Q: What does SCAN give for SnSi₃ (space group P4̄m2) (+3% [100] uniaxial strain)?
A: The volume is 23.6 Å³ per atom.

Task: estimate the PET-OMat-S+D3(BJ) (machine-learned potential) result for AgSnSb (space group F4̄3m) ([001] axis strained by +2.25%, remaining dimensions unchanged) (remark: without LO-TO splitting).
Answer: highest zone-center phonon 111 cm⁻¹

Q: What does PBEsol give for Mg₄Se₃Te (space group Cm)?
A: The static dielectric constant is 7.6.

Task: estimate the WC result for LiHfPtIn (space group F-43m).
Answer: hole mass (harmonic mean over directions) 0.590 m_e

Q: What does rVV10 give for Ir₂SnGeSe₈ (space group P1̄)?
A: The volume is 23.6 Å³ per atom.

Task: estimate the TASK result for Ba₂MgS₂I₂ (space group I4/mmm).
Answer: electron effective mass 0.57 electron masses

Q: What does r²SCAN give for BaSrSb₂O₄Cl₂ (space group Amm2)?
A: The volume is 20.0 Å³ per atom.

Task: estimate the r²SCAN result for NbCo₂Cu (space group Immm).
Answer: volume 12.2 Å³ per atom

Task: estimate the r²SCAN result for Hf₂In₂N (space group R3̄m) (at 12 GPa).
Answer: lowest optical phonon at the zone centre (negative if imaginary) 59.02 cm⁻¹

Task: estimate the PBEsol+D3(BJ) result for Cs₂Cd₂F₄BrCl (space group I4mm) (remark: doubtful: it includes the strain energy of another functional's geometry).
Answer: formation energy -2.09 eV per atom

Task: estimate the HSE06 result for Pb₄CdS₃Se₂ (space group I4mm) ((110) plane strained biaxially by +2.25%, remaining dimensions unchanged).
Answer: calculated band gap 0.92 eV

Q: What does PBEsol give for Li6OTe2 (space group P-3m1)?
A: The bulk modulus is 36 GPa.

Q: What does r2SCAN+D3(BJ)-ATM give for alpha-AuO₂F₆ (at 1 GPa)?
A: The magnetic moment is 0.11 μB per atom.

Task: estimate the r²SCAN result for Hf2MnFeRu4 (space group I4/mmm) (on the lattice of Ta2MnFeRu4) (remark: without LO-TO splitting).
Answer: highest zone-center phonon 258 cm⁻¹

Task: estimate the PBEsol result for Sc₄GaN₅ (space group Immm).
Answer: hole mass (harmonic mean over directions) 0.400 m_e, shear modulus (Hill average) 142.7 GPa, Young's modulus (Hill average) 349.9 GPa, Poisson's ratio (Hill average) 0.226 and longitudinal speed of sound in a polycrystal 9.091 km/s

Q: What does vdW-DF-C09 give for CdSnBiSb (space group I2₁2₁2₁)?
A: The calculated band gap is 0.00 eV.

Q: What does BEEF-vdW give for Mg₂ScPd₂ (space group C2/m)?
A: The formation energy is -0.60 eV per atom.

Task: estimate the PBEsol result for SrGeSeO6 (space group P312) (on the lattice of SrGeTeO6).
Answer: static dielectric constant 12.3

Q: What does HISS give for PtSbTe (space group Pmn21)?
A: The volume is 24.5 Å³ per atom.

Task: estimate the AM05 result for Ni₅SiAs (space group P4/mmm).
Answer: density of states within about 0.2 eV of the Fermi level 0.556 states/eV per atom

Q: What does HISS give for TiCuZn (space group P4mm)?
A: The density of states within about 0.2 eV of the Fermi level is 0.564 states/eV per atom.

Task: estimate the HSE12 result for alpha-silver aluminum oxide.
Answer: calculated band gap 3.32 eV
In the lab, it shows an optical gap of 3.6 eV (powder, diffuse reflectance).

Q: What does PBEsol give for Ti2RuSi2 (space group Immm) (+1.6% biaxial strain in the (001) plane, other dimensions held)?
A: The lowest optical phonon at the zone centre (negative if imaginary) is 143.9 cm⁻¹.

Q: What does HSE06 give for Te (space group P3121) (+1% uniaxial strain along [0001], other dimensions held) (remark: without LO-TO splitting)?
A: The highest zone-center phonon is 156 cm⁻¹.
Experimentally, unstrained Te (trigonal, P3121) has a highest zone-centre phonon of 140 cm⁻¹ (300 K, Raman scattering).